Simulation summary

We ran RPBE on Al and found that its volume is 16.7 Å³/atom. Experimentally, Al (Fm-3m) has a volume of 16.60 Å³/atom (diffraction).